Simulation summary

Ag₄Si (P4̄2₁c) by HSEsol → calculated band gap 0.0 eV
CoNi₅ (101) surface (P4/mmm), 11.9 Å film by HSE06 hybrid DFT → calculated band gap 0.0 eV
Co3Pt (I4/mmm) by HSEsol → calculated band gap 0.0 eV
CdZn₂STe₂ (100) surface (I4̄m2), 6.3 Å film by HSE06 hybrid DFT → calculated band gap 1.9 eV
Ca₃SiO₄Br₂ (010) surface (P1̄), 14.6 Å film by HSE06 hybrid DFT → calculated band gap 5.4 eV
TaTiV₃Cu (R3m) by DFT-LDA → calculated band gap 0.0 eV
MgHg3SeTe3 (R3m), (11-20) surface, 9.1 Å film by HSE06 hybrid DFT → calculated band gap 1.6 eV
NiNb₂S₄Se₂ (C2/m) by DFT-LDA → calculated band gap 0.0 eV
Cr3Si-type Mo₃Pt by MS2 → calculated band gap 0.0 eV [observed: band gap = 0 eV (A15, a metal, no gap)]
FePSe (P2₁/c) by GGA-PBEsol → calculated band gap 0.3 eV
BaMnN3, (100) film, about 8 Å thick (on the ordered crystal's own axes), with Tc for the outermost Mn by r2SCAN meta-GGA → calculated band gap 0.0 eV
YAgS2 (C2), (100) surface, 10.0 Å film by HISS → calculated band gap 3.2 eV
Au5In2 (C2/c), (100) surface, 13.1 Å film by GGA-PBEsol → calculated band gap 0.0 eV
ordered InTe₀.₅Se₀.₅ (P3̄m1) by GW (G0W0 from HSE06) → calculated band gap 1.2 eV
Na3AsS4 (Pmn21) by HSE06 hybrid DFT → calculated band gap 3.5 eV
ordered MgGe₀.₅Si₀.₅As₂ (I4̄) by MS1 → calculated band gap 1.6 eV
PtNb₂Se₆ (C2/m), 2D sheet, 2 layers by HSE06+D3(BJ) → calculated band gap 0.0 eV
PrRh₂Si₂ (I4/mmm) by HSE12s → calculated band gap 0.0 eV [observed: band gap = 0 eV (a metal, no gap)]
InGa2Al3P6 (C2), (100) surface, 5.9 Å film by DFT-LDA → calculated band gap 0.6 eV
Ga2SeS (R3m) by rev-vdW-DF2 → calculated band gap 1.0 eV
MnNi₃Ga₂ (101̄0) surface (P3̄m1), 7.0 Å film by HSE06 hybrid DFT → calculated band gap 0.0 eV
RaBe₂P₂ (100) surface (I4/mmm), 7.5 Å film by HISS → calculated band gap 1.0 eV
ZrNbSb (I4/mmm) by r2SCAN meta-GGA → calculated band gap 0.0 eV
BiSb₃Se₆ (010) surface (P2₁/m), 8.0 Å film by r2SCAN meta-GGA → calculated band gap 1.3 eV
Sr₄SbAsBr₂ (I4̄m2) by HSE06 hybrid DFT → calculated band gap 1.8 eV
K₂PbSeTe (P2₁/m) by evGW0@PBEsol → calculated band gap 2.0 eV
Ti₂NbCo, slab cut parallel to the (110) plane, about 8 Å thick (on the ordered crystal's own axes), with Ni for the outermost Co by GGA-PBEsol → calculated band gap 0.0 eV
ordered Sr₀.₅Ca₂.₅Ga₂P₄ (C2) by GGA-PBEsol → calculated band gap 0.9 eV
LaPt₂Zn₂ (I4/mmm) by HISS → calculated band gap 0.0 eV
RaMnSbF (P4/nmm) by HSE06 hybrid DFT (remark: not the ground state) → calculated band gap 0.0 eV
In₆NSb₃As₂ (Cm) by MS-PBEl → calculated band gap 0.0 eV
PdNiSn₄ (010) surface (P2₁/c), 10.4 Å film by HSE03 → calculated band gap 0.0 eV